According to PET-MAD-S 1.6+D3(BJ) (machine-learned potential), InGa3Se4 (space group Cm) (-0.8% biaxial strain in the (100) plane) has an atomic volume of 25.3 Å3/atom.

At the vdW-DF-cx level, orthorhombic Ba3ZrTi2O9 (space group Cmmm, no. 65) shows an atomic volume of 13.4 Å3/atom.

At the MACE-MPA-0 (machine-learned potential) level, rhombohedral ordered Mg0.4Zn0.6S (space group R3m, no. 160) shows an atomic volume of 21.4 Å3/atom.

According to PBEsol, CaCu5-type LaCo5 (space group P6/mmm) (+1.2% biaxial strain in the (11-20) plane) has an atomic volume of 13.9 Å3/atom. In experiments on unstrained LaCo5 (P6/mmm), the volume is 14.96 Å³/atom (diffraction).

At the PBEsol level, monoclinic Co3NiSi8 (space group C2/m, no. 12) (uniaxial strain ∥ [010]: -1%) shows an atomic volume of 12.5 Å3/atom.

At the MACE-MPA-0 (machine-learned potential) level, tetragonal PbZrO2Se (space group P4/mmm, no. 123) (7.5 GPa) shows an atomic volume of 18.4 Å3/atom.

According to PET-MAD-S 1.6 (machine-learned potential), tetragonal CsRbSCl6 (space group P4_2/mmc, no. 131) has an atomic volume of 28.8 Å3/atom.

At the MACE-MPA-0 (machine-learned potential) level, Mn2Fe3Co3 (space group Pmm2) shows an atomic volume of 11.0 Å3/atom.

According to PET-OMat-S (machine-learned potential), Nb2CN (space group P3m1) has an atomic volume of 14.0 Å3/atom.

According to PBEsol, orthorhombic Ti2Hf3Nb2C7 (space group Imm2, no. 44) ((001) in-plane biaxial strain of -0.75%) has an atomic volume of 11.1 Å3/atom.

At the PBE+D3 level, trigonal ordered CdSe0.5Te0.5 (space group P3m1, no. 156) ((0001) in-plane biaxial strain of +3%) shows an atomic volume of 32.7 Å3/atom.

According to PET-OMAD-S (machine-learned potential), monoclinic AgInCuSn (space group Pm, no. 6) (uniaxial strain ∥ [001]: -2%) has an atomic volume of 19.4 Å3/atom.

According to r2SCAN, tetragonal PbSi2N4 (space group I-42d, no. 122) has an atomic volume of 11.7 Å3/atom.

According to MACE-MPA-0 (machine-learned potential), trigonal Nb4CN3 (space group P-3m1, no. 164) has an atomic volume of 11.0 Å3/atom.

At the LDA level, Au3Sn (space group P-6m2) (at 7.5 GPa) shows an atomic volume of 17.6 Å3/atom.

According to PBEsol, rock-salt SnTe (space group Fm-3m) (+1.5% biaxial strain in the (0001) plane) has an atomic volume of 31.6 Å3/atom. When unstrained SnTe (Fm-3m) is measured, the volume is 31.11 Å³/atom (diffraction).

At the SCAN level, orthorhombic Na3VAs2Cl2 (space group Fmm2, no. 42) (1 GPa) shows an atomic volume of 23.2 Å3/atom.

At the PET-OMat-S (machine-learned potential) level, orthorhombic Ga3As2Sb (space group Imm2, no. 44) shows an atomic volume of 25.8 Å3/atom.

According to PET-OMAD-S (machine-learned potential), 1T-PdTe2 has an atomic volume of 23.8 Å3/atom. Measurements on it find a volume of 23.90 Å³/atom (113 K, diffraction).

According to rigid-ion Morse (force field), fluorite ZrO2 (9 GPa) has an atomic volume of 10.7 Å3/atom. Experiment gives ZrO2 (Fm-3m) at ambient pressure a volume of 10.99 Å³/atom (diffraction).

According to r2SCAN, orthorhombic MoGe2 (space group Pnma, no. 62) (uniaxial strain ∥ [001]: +3%) has an atomic volume of 16.0 Å3/atom. When unstrained MoGe2 (Pnma) is measured, the volume is 15.65 Å³/atom (diffraction).

At the LAK level, Pb3SnS4 (space group P4/mmm) (+0.8% biaxial strain in the (110) plane) shows an atomic volume of 28.1 Å3/atom.

At the PBE+D3(BJ) level, rutile SnO2 (space group P42/mnm) shows an atomic volume of 12.7 Å3/atom. When SnO2 (P42/mnm) is measured, the volume is 11.92 Å³/atom (diffraction).

According to PBEsol, wurtzite MnN ((0001) in-plane biaxial strain of -1%) has an atomic volume of 9.4 Å3/atom.

At the MACE-MPA-0+D3(BJ) (machine-learned potential) level, tetragonal BaFCl (space group P4/nmm, no. 129) ((001) in-plane biaxial strain of +1.5%) shows an atomic volume of 23.9 Å3/atom. When unstrained BaFCl (P4/nmm) is measured, the volume is 23.56 Å³/atom (diffraction).

At the PET-OMat-S (machine-learned potential) level, SrTiO3 (space group R3m) shows an atomic volume of 12.4 Å3/atom. In experiments on SrTiO3 (Pm-3m), the volume is 11.91 Å³/atom (diffraction).

At the r2SCAN level, monoclinic Nb2W2As3P5 (space group Cm, no. 8) (uniaxial strain ∥ [010]: +2%) shows an atomic volume of 16.4 Å3/atom.

According to MACE-MPA-0 (machine-learned potential), rhombohedral LaYCO (space group R3m, no. 160) has an atomic volume of 17.2 Å3/atom.

According to PBEsol, ZrNbF6 (space group Fm-3m) (+1.5% biaxial strain in the (001) plane) has an atomic volume of 18.0 Å3/atom.

According to r2SCAN, monoclinic HfTi2SiO8 (space group Pm, no. 6) (uniaxial strain ∥ [010]: +1.5%) has an atomic volume of 10.3 Å3/atom.

According to PBEsol, rock salt TiN has an atomic volume of 9.3 Å3/atom. When it is measured, the volume is 9.51 Å³/atom (diffraction).

At the MACE-MPA-0 (machine-learned potential) level, Ca6SnSiN2 (space group Fm-3m) shows an atomic volume of 24.2 Å3/atom.